compound, symmetry, measured, functional, theoretical band gap [eV]
Cu12Co2Te13, P1, -, r2SCAN, 0.00
ZrSbPS2, R3m, -, HSE06, 0.07
NbInO₃, No. 148, -, DD-r2SCANH with spin-orbit coupling, 1.36
Nb₂Ba₂O₅N, No. 51, -, r2SCAN, 0.00
BaIrGe, P4/nmm, -, r2SCAN, 0.00
Fe₂ThP₂, No. 62, -, HSE06, 0.88
Ca5Cd2O7, R-3m, -, HSE06, 4.08
Si clathrate VIII, -, "Si (adamantine, Fd-3m): band gap 1.12 eV (300 K)", HSE06, 1.92
Bi₁₆Ge₂Si₁₀O₄₉, No. 1, -, HSE06, 2.50
cubic Hf₃N₄, -, "band gap 1.8 eV (at an unstated temperature, by x-ray absorption and emission)", HSE06, 1.95
RbGa₄O₄H₃F₈, No. 8, -, HSE06, 4.82
Ba11Ca6MgB12N24, Cm, -, HSE06, 3.33
Ca₄GeSe₅, No. 11, -, r2SCAN, 1.13
Ga₁₆PtNi₇S₃₂, No. 8, -, HSE06, 1.26
SiC, No. 26, SiC (phase not stated): band gap 3.23 eV (one of several polytypes), HSE06, 3.09
Co4Pt20SiP3, P4/mmm, -, r2SCAN, 0.00